compound; space group; case; expt.; theory; remark; result
Ge3C5; P-43m; -; -; PBE; -; average volume per atom 11 Å³ per atom
B2 RbCl; -; +0.5% (110) biaxial strain; unstrained RbCl (Fm-3m): volume 35.63 Å³/atom (diffraction); PET-OMat-S (machine-learned potential); -; average volume per atom 32 Å³ per atom
CoSiC; F-43m; -; -; PET-OMat-S (machine-learned potential); without LO-TO splitting; ω_max(Γ) 366 cm-1
Ta2CS; R-3m; -2.4% (10-10) biaxial strain; -; PBEsol; without LO-TO splitting; ω_max(Γ) 752 cm-1
PbCdGeS4; I-4; -; -; PET-MAD-S 1.6 (machine-learned potential); -; average volume per atom 28 Å³ per atom
CdHgZn2S4; Cm; at 6 GPa; -; r2SCAN; -; "lattice constant a 14.61 Å; lattice parameter b 3.848 Å; unit-cell edge length c 6.651 Å; theoretical density 5.701 g cm⁻³; average nearest-neighbor distance 2.325 Å; minimum first-shell distance around Hg 2.439 Å"
Tm2PtCrO6; P2_1/c; -; -; PBE+U; -; "lattice constant a 5.303 Å; lattice parameter b 5.900 Å; unit-cell edge length c 8.968 Å; cell angle beta (conventional cell) 124.1 degrees"
Cd2WMoO8; P2; +1.2% uniaxial strain along [001]; -; PBE; doubtful: the k-points may have missed a band edge, or a crossing of bands; conduction-band effective mass 1.56 m₀
Ge2Mn2O5; P-3m1; -; -; LDA; -; magnetic moment per atom 0.6 μB per atom
PtSe2; -; nanosheet; -; PBE; -; E_vac − E_VBM 5.7 eV
TiSnS4; P-3m1; +0.8% (0001) biaxial strain; -; PBE+D3(BJ); doubtful: the gap is so narrow that the bands may be inverted; conduction-band effective mass 0.70 m₀
WCrGe2Si2; Amm2; -; -; LDA; doubtful; electronic DOS in a window of about ±0.2 eV centered on the Fermi energy 0.161 states/eV per atom
MoRh5; Cm; -; -; PBE; -; electronic DOS in a window of about ±0.2 eV centered on the Fermi energy 1.073 states/eV per atom
Fe2Co5Pt3; P3m1; -; -; LDA; -; "electronic DOS in a window of about ±0.2 eV centered on the Fermi energy 1.305 states/eV per atom; spin polarization near the Fermi level -38.82 %; maximum site-projected spin moment 2.366 μB"
Sc3AlN4; I4/mmm; -; -; PET-MAD-S 1.6 (machine-learned potential); -; "elastic stiffness coefficient c44 185.4 GPa; Poisson's ratio (Voigt–Reuss–Hill average) 0.181; speed of sound (longitudinal, polycrystalline) 10.13 km s⁻¹; speed of sound (shear waves, polycrystal) 6.318 km s⁻¹; θ_D from elastic constants 942.8 K"
In2Ga2AsSb3; Cm; +1.5% (001) biaxial strain; -; PBE0; -; theoretical minimum direct band gap 0.761 eV